DFT results

AlRu<sub>2</sub>W (No. 225) was studied in PBE, where its DOS near E<sub>F</sub> (about ±0.2 eV) equals 1.019 states/eV per atom, its Fermi velocity averaged over the Fermi surface equals 2.471 10⁵ m/s, its Drude ħω_p (rms average over x, y and z) equals 3.963 eV, its directionally averaged resistivity–mean free path product equals 9.239 10⁻¹⁶ Ω m², its polycrystalline shear modulus in the Voigt-Reuss-Hill approximation equals 46.86 GPa and its modulus of elasticity (Hill average) equals 132.6 GPa. Within WC, Ti (Fm-3m) is found to have a DOS near E<sub>F</sub> (about ±0.2 eV) of 1.653 states/eV per atom, a Fermi velocity averaged over the Fermi surface of 3.561 10⁵ m/s, a stiffness matrix element C11 of 128.6 GPa, a stiffness matrix element C12 of 112.9 GPa and a stiffness matrix element C44 of 62.44 GPa. Within r²SCAN+rVV10, Ta<sub>3</sub>HfC<sub>2</sub>As<sub>2</sub> (No. 156) is found to have a DOS near E<sub>F</sub> (about ±0.2 eV) of 0.727 states/eV per atom. Within r2SCAN, WTeS<sub>6</sub> (No. 148) is found to have a DOS near E<sub>F</sub> (about ±0.2 eV) of 0.463 states/eV per atom. TaSi2 (I4/mmm) (on the lattice of ZrSi2) was studied in LDA, where its DOS near E<sub>F</sub> (about ±0.2 eV) equals 0.301 states/eV per atom and its Fermi velocity averaged over the Fermi surface equals 6.815 10⁵ m/s. HgPbSSe (No. 25) was studied in AM05 (remark: doubtful), where its DOS near E<sub>F</sub> (about ±0.2 eV) equals 0.062 states/eV per atom. TiZr<sub>4</sub>C<sub>2</sub>N<sub>3</sub> (No. 139) was studied in r2SCAN, where its DOS near E<sub>F</sub> (about ±0.2 eV) equals 0.297 states/eV per atom. Within rev-vdW-DF2, FeNbSe4 (P-6m2) is found to have a DOS near E<sub>F</sub> (about ±0.2 eV) of 0.722 states/eV per atom, a spin polarisation in the vicinity of the Fermi level of -15.45 % and a largest atomic spin magnetic moment of 1.631 Bohr magnetons. L12 Pd<sub>3</sub>Ti (No. 221) was studied in PBE (remark: doubtful), where its DOS near E<sub>F</sub> (about ±0.2 eV) equals 0.360 states/eV per atom. Within WC, AlNbTiC (No. 187) is found to have a DOS near E<sub>F</sub> (about ±0.2 eV) of 0.343 states/eV per atom. VInO<sub>2</sub>Se<sub>2</sub> (No. 187) was studied in PBE+D3(BJ), where its DOS near E<sub>F</sub> (about ±0.2 eV) equals 0.444 states/eV per atom, its spin polarisation in the vicinity of the Fermi level equals -42.75 % and its largest atomic spin magnetic moment equals 0.452 Bohr magnetons. Within LDA, hcp cobalt is found to have a DOS near E<sub>F</sub> (about ±0.2 eV) of 0.908 states/eV per atom, a Fermi velocity averaged over the Fermi surface of 3.537 10⁵ m/s, a spin polarisation in the vicinity of the Fermi level of -47.02 % and a largest atomic spin magnetic moment of 1.520 Bohr magnetons. In experiments on Co (P63/mmc), the ordered moment is 1.71 μB (powder, for Co). Within PBE, a 2D slab of titanium diselenide is found to have a DOS near E<sub>F</sub> (about ±0.2 eV) of 0.303 states/eV per atom. Within LDA, PbAl<sub>3</sub>La<sub>2</sub> (No. 25) is found to have a DOS near E<sub>F</sub> (about ±0.2 eV) of 0.429 states/eV per atom. Within PBEsol, Ga<sub>2</sub>Hg<sub>3</sub>Pt<sub>3</sub> (No. 6) is found to have a DOS near E<sub>F</sub> (about ±0.2 eV) of 0.373 states/eV per atom. Within r2SCAN, Ti4Si3Ge (P2/m) (+2.4% biaxial strain in the (001) plane, other dimensions held) is found to have a DOS near E<sub>F</sub> (about ±0.2 eV) of 0.510 states/eV per atom. Within WC, Mo3Co3SnGeSi2 (Pm) is found to have a DOS near E<sub>F</sub> (about ±0.2 eV) of 0.868 states/eV per atom. Within PBE+D3(BJ), indium antimonide (No. 129) (remark: doubtful) is found to have a DOS near E<sub>F</sub> (about ±0.2 eV) of 0.262 states/eV per atom and a Fermi velocity averaged over the Fermi surface of 6.338 10⁵ m/s. Within LDA (VWN), Al<sub>2</sub>CuRh (No. 99) is found to have a DOS near E<sub>F</sub> (about ±0.2 eV) of 0.418 states/eV per atom and a Fermi velocity averaged over the Fermi surface of 4.861 10⁵ m/s. Within rev-vdW-DF2, NiPtRu<sub>2</sub> (No. 10) (P = 6 GPa) is found to have a DOS near E<sub>F</sub> (about ±0.2 eV) of 1.492 states/eV per atom and a Fermi velocity averaged over the Fermi surface of 3.116 10⁵ m/s. Within PBEsol, TaNbN2 (P-6m2) (+2% biaxial strain in the (0001) plane) is found to have a DOS near E<sub>F</sub> (about ±0.2 eV) of 0.215 states/eV per atom and a Fermi velocity averaged over the Fermi surface of 4.660 10⁵ m/s. MnCo<sub>7</sub>Fe<sub>2</sub> (No. 156) was studied in PBE (remark: doubtful), where its DOS near E<sub>F</sub> (about ±0.2 eV) equals 1.159 states/eV per atom, its spin polarisation in the vicinity of the Fermi level equals -31.52 % and its largest atomic spin magnetic moment equals 2.402 Bohr magnetons. rock-salt LuSe (Fm-3m) was studied in PBEsol, where its DOS near E<sub>F</sub> (about ±0.2 eV) equals 0.491 states/eV per atom and its Fermi velocity averaged over the Fermi surface equals 8.355 10⁵ m/s. Within r2SCAN, InHf<sub>3</sub>N<sub>4</sub> (No. 221) is found to have a DOS near E<sub>F</sub> (about ±0.2 eV) of 0.258 states/eV per atom, a polycrystalline shear modulus in the Voigt-Reuss-Hill approximation of 122.4 GPa, a modulus of elasticity (Hill average) of 313.4 GPa, a stiffness matrix element C11 of 472.1 GPa, a stiffness matrix element C12 of 120.8 GPa and a stiffness matrix element C44 of 95.79 GPa.